ZrTaSiGe in #25 (under an applied pressure of 4 GPa) was studied in AM05, where its electronic DOS in a window of about ±0.2 eV centered on the Fermi energy equals 0.436 states/eV per atom.
CdAg in #221 was studied in r2SCAN+rVV10, where its electronic DOS in a window of about ±0.2 eV centered on the Fermi energy equals 0.238 states/eV per atom and its average Fermi velocity equals 16.20 10⁵ m/s.
Hg₃Sb₂ in #224 was studied in DFT (r2SCAN), where its electronic DOS in a window of about ±0.2 eV centered on the Fermi energy equals 0.383 states/eV per atom.
Within rSCAN, HfV₂TiSi₄ in #160 is found to have an electronic DOS in a window of about ±0.2 eV centered on the Fermi energy of 0.696 states/eV per atom.
Au3Ge in Fm-3m (on the lattice of Au3Cd) was studied in DFT (r2SCAN), where its electronic DOS in a window of about ±0.2 eV centered on the Fermi energy equals 0.190 states/eV per atom and its average Fermi velocity equals 11.73 10⁵ m/s.
Within LDA (VWN), copper gallium sulfide (CuGaS₂) in #123 ([001] axis strained uniaxially by -1.6%) is found to have an electronic DOS in a window of about ±0.2 eV centered on the Fermi energy of 0.367 states/eV per atom and an average Fermi velocity of 7.167 10⁵ m/s.
CdI2-type platinum diselenide was studied in r2SCAN+rVV10 (remark: doubtful), where its electronic DOS in a window of about ±0.2 eV centered on the Fermi energy equals 0.190 states/eV per atom and its average Fermi velocity equals 4.291 10⁵ m/s.
WC-type niobium nitride in #187 was studied in PW91, where its electronic DOS in a window of about ±0.2 eV centered on the Fermi energy equals 0.115 states/eV per atom.
CeMoSi in #129 was studied in DFT (PBEsol), where its electronic DOS in a window of about ±0.2 eV centered on the Fermi energy equals 2.272 states/eV per atom.
Sc₂Ni₂SnS in #160 was studied in DFT (LDA) (remark: doubtful), where its electronic DOS in a window of about ±0.2 eV centered on the Fermi energy equals 0.127 states/eV per atom.
HfNiSi₂ in #51 (fixed HfPtSi₂ cell) was studied in DFT (PBE), where its electronic DOS in a window of about ±0.2 eV centered on the Fermi energy equals 0.450 states/eV per atom.
L10 CoPt in P4/mmm was studied in MS2, where its electronic DOS in a window of about ±0.2 eV centered on the Fermi energy equals 0.716 states/eV per atom, its average Fermi velocity equals 5.096 10⁵ m/s, its spin polarisation near the Fermi level equals -44.13 % and its highest spin moment of any atom equals 1.956 Bohr magnetons. Experiment gives it an ordered moment of 1.7 μB (for Co, on a powder).